Computed values

| Crystal | Symmetry | System | Theory | Remark | Result | measured |
|---|---|---|---|---|---|---|
| EuF3 | Pnma | - | HSE06 | - | spin moment of Eu 5.89 μB | - |
| rock salt nickelous oxide | - | - | PBEsol | - | isotropic shear modulus 76.2 GPa; isotropic Young's modulus 205 GPa; isotropic Poisson's ratio 0.347; elastic constant C11 393 GPa; elastic constant C12 138 GPa; elastic constant C13 138 GPa | shear modulus 90.8 GPa (at 298 K, from the elastic constants), Young's modulus 231.9 GPa (single crystal, 298 K), Poisson's ratio 0.28 (single crystal, 298 K), C11 271 GPa (298 K, ultrasonic), C12 125 GPa |
| layered perovskite Sr2RuO4 | I4/mmm | - | LDA | - | isotropic shear modulus 73.9 GPa; isotropic Young's modulus 193 GPa; isotropic Poisson's ratio 0.308; elastic constant C11 291 GPa; elastic constant C12 160 GPa; elastic constant C13 82.2 GPa | shear modulus 66.8 GPa (a Voigt average, at room temperature, from the elastic constants, on a single crystal), C11 232 GPa (single crystal, 300 K, resonant ultrasound spectroscopy), C12 128 GPa (single crystal, 4 K, pulse-echo ultrasound), C13 85 GPa (tetragonal layered perovskite, single crystal, 4 K, resonant ultrasound spectroscopy) |
| Mn5Si3-type Zr5Si3 | No. 193 | - | revTPSS | - | volume 18.9 Å³ per atom | volume 18.71 Å³/atom (diffraction) |
| cubic RbCaF3 (rubidium calcium trifluoride) | No. 221 | - | vdW-DF3-opt2 | - | isotropic shear modulus 29.3 GPa; isotropic Young's modulus 74.5 GPa; isotropic Poisson's ratio 0.269; elastic constant C11 118 GPa; elastic constant C12 21.6 GPa; elastic constant C13 21.6 GPa | shear modulus 27.28 GPa (cubic perovskite, 298 K, Hill average of measured single-crystal elastic constants, ultrasonic pulse), Poisson's ratio 0.27 (cubic perovskite, 298 K, Hill average of measured single-crystal elastic constants, ultrasonic pulse) |
| trigonal Mn2ZnAs2 | No. 164 | - | optB86b-vdW | - | lattice constant a 3.910 Å; lattice constant c 6.606 Å | a = 4.099, c = 6.572 Å (diffraction) |
| Heusler Co2TiAl | Fm-3m | - | PBE+D3 | - | spin moment of Co 0.60 μB | ordered moment 0.35 μB (for Co) |
| monoclinic ZnAs2 (zinc diarsenide) | No. 14 | - | revTPSS | - | formation energy -0.07 eV per atom | formation enthalpy -7.6 kcal/mol, or -0.11 eV/atom (298 K) |
| KPb2Cl5 | P21/c | - | optB86b-vdW | it relaxed far from the starting structure | formation energy -1.58 eV per atom | - |
| cryolite (sodium aluminum hexafluoride) | - | - | HSE06+D3 | - | lattice constant a 5.323 Å; lattice constant b 5.556 Å; lattice constant c 9.303 Å; cell angle β 124.54 degrees | a = 5.392, b = 5.601, c = 7.756 Å (monoclinic alpha phase, powder, 5 K, P21/n setting, neutron diffraction, on the paper's own axes) |
| C14 ScOs2 | - | - | r2SCAN+rVV10, corrected for spin-orbit coupling | - | formation energy -0.42 eV per atom | - |
| orthorhombic TlHgCl3 | No. 62 | lattice parameters and atomic positions from r2SCAN+rVV10 | PBE0 | - | computed band gap 4.16 eV | band gap 2.74 eV (single crystal, 292 K, optical absorption edge) |
| tetragonal HfAu | No. 129 | - | PET-OMATPES (a learned potential that was trained on r2SCAN), at its own relaxed structure and not DFT's | - | formation energy -0.60 eV per atom | - |
| CuMnO2 | C2/m | on the r2SCAN+U structure | G0W0 from r2SCAN+U | - | computed least direct gap 1.85 eV | - |
| α-CoI2 | P-3m1 | - | r2SCANh | - | computed least direct gap 2.34 eV | - |
| monoclinic molybdenum(IV) oxide | - | - | HSE06 | in its own antiferromagnetic order | magnetic moment 0.00 μB per atom | - |
| kyawthuite (bismuth antimonate) | No. 15 | - | revPBE | without LO-TO splitting | highest zone-center phonon 698 cm⁻¹ | highest zone-centre phonon 783 cm⁻¹ (powder, Raman) |
| BiCdO2Cl | P21/m | - | PBE | - | lattice constant a 6.446 Å; lattice constant b 4.261 Å; lattice constant c 7.642 Å; cell angle β 94.34 degrees | a = 7.588, b = 4.14, c = 6.059 Å (293 K, powder X-ray diffraction, on the paper's own axes) |
| PrScO3 | Pnma | - | RPBE | - | formation energy -3.25 eV per atom | - |
| rock salt silver monochloride | - | r2SCAN-optimized structure | HSE06 | - | computed least direct gap 4.53 eV | smallest direct gap 5.15 eV |
| half-Heusler HfPtSn | - | - | OFR2 | - | lattice constant a 6.311 Å | a = 6.31 Å (diffraction) |
| zinc blende aluminium arsenide | - | - | RPBE | - | bulk modulus 64 GPa | bulk modulus 74 GPa (zincblende) |
| monoclinic K2AgIn3Se6 | No. 15 | - | HSEsol | - | volume 29.8 Å³ per atom | volume 29.69 Å³/atom (293 K, diffraction) |
| orthorhombic NdGaO3 (neodymium gallium oxide) | No. 62 | - | AM05 | - | longitudinal speed of sound 6.15 km/s; transverse speed of sound 3.29 km/s; Debye temperature 482 K | Debye temperature 514.2 K (77 K, from elastic constants, ultrasonic elastic constants) |
| tetragonal silver gallium disulfide | - | - | vdW-DF2 | - | isotropic shear modulus 17.5 GPa; isotropic Young's modulus 47.0 GPa; isotropic Poisson's ratio 0.342; elastic constant C11 67.8 GPa; elastic constant C12 42.1 GPa; elastic constant C13 41.9 GPa | shear modulus 19 GPa, Young's modulus 52 GPa, Poisson's ratio 0.37, C11 86.5 GPa (chalcopyrite), C12 56 GPa (average of published measurements), C13 59.2 GPa (tetragonal, single crystal, 298 K) |
| CsCl-type CsBr | Pm-3m | - | optB88-vdW | - | TO phonon at Γ 75.5 cm⁻¹ | zone-centre TO phonon 77 cm⁻¹ (CsCl structure, 298 K, IR reflectivity analysis) |
| cubic ZnSc2S4 | No. 227 | - | BLYP | - | formation energy -1.69 eV per atom | - |
| tetragonal TiAu2 | No. 139 | - | BLYP | - | formation energy -0.45 eV per atom | - |
| cubic zirconium(IV) oxide | - | - | r2SCAN | - | lattice constant a 5.089 Å | a = 5.117 Å (cubic fluorite, high-temperature phase) |
| V2CAs MAX phase | - | - | r2SCAN+rVV10 | - | magnetic moment 0.00 μB per atom | - |
| huntite-type yttrium aluminium borate | - | - | r2SCANh, Reuss's bound, as under hydrostatic pressure | - | bulk modulus 200 GPa | - |
| orthorhombic CsGdZnTe3 | No. 63 | - | r2SCANh | in its own antiferromagnetic order | magnetic moment 0.00 μB per atom | - |